First-principles data

Q: What does GW (G₀W₀@LDA) give for ScInN2 (P4/mmm)?
A: The computed smallest direct gap is 1.357 eV.

Task: estimate the B3LYP result for tetragonal perovskite PbTiO3.
Answer: computed smallest direct gap 3.840 eV

Task: estimate the r²SCAN+rVV10 result for KSbV2O8 (R-3).
Answer: computed smallest direct gap 3.024 eV

Task: estimate the HSE06@PBE result for BPO4 (P1) (-3% biaxial strain in the (001) plane, other dimensions held).
Answer: computed smallest direct gap 7.891 eV

Q: What does HSE06@PBE give for Mg2GeO2Se2 (Cm)?
A: The computed smallest direct gap is 1.682 eV.

Q: What does PBE0@PBE give for CaMg2Sb2 (P-3m1) (+2.4% biaxial strain parallel to (10-10), zero out-of-plane strain)?
A: The computed smallest direct gap is 2.615 eV.

Q: What does HSE06@PBE give for Ga4NPAs2 (I-4) (+2% biaxial strain parallel to (001), zero out-of-plane strain)?
A: The computed smallest direct gap is 0.898 eV.

Task: estimate the hybrid DFT (HSE06) result for zinc-blende InAs (F-43m) (biaxially strained by -2% in the (001) plane).
Answer: computed smallest direct gap 0.472 eV
Experiment gives unstrained InAs (F-43m) a band gap of 0.35 eV (298 K).

Q: What does HSE06@PBE give for CdMgBr2I2 (Pmm2) (strained +3.6% in shear between [010] and [001])?
A: The computed smallest direct gap is 3.349 eV.

Q: What does HSEsol give for hexagonal LaH3O3 (lattice fixed to that of PrH3O3)?
A: The computed smallest direct gap is 5.374 eV.

Q: What does HSEsol give for wurtzite AlN (P63mc) (+1.6% biaxial strain in the (10-10) plane, other dimensions held)?
A: The computed smallest direct gap is 5.540 eV.
In the lab, unstrained AlN (2H, P63mc) shows a band gap of 6.2 eV (300 K).

Task: estimate the vdW-DF-cx result for Rb2Te (P63/mmc) (at 6 gigapascals).
Answer: computed smallest direct gap 2.201 eV

Q: What does HSE06@PBE give for CdZnSe2 (R3m)?
A: The computed smallest direct gap is 1.583 eV.
When CdZnSe2 (alloy, F-43m) is measured, the band gap is 2.1 eV (experimental value quoted from Adachi's 2009 compilation).

Q: What does hybrid DFT (HSE06) give for Hf3Si3N8 (R3)?
A: The computed smallest direct gap is 3.991 eV.

Task: estimate the DFT (PBEsol) result for α-NaS.
Answer: computed smallest direct gap 1.516 eV

Task: estimate the DFT (PBE) result for Sn2GeSiO8 (P2/m).
Answer: computed smallest direct gap 1.510 eV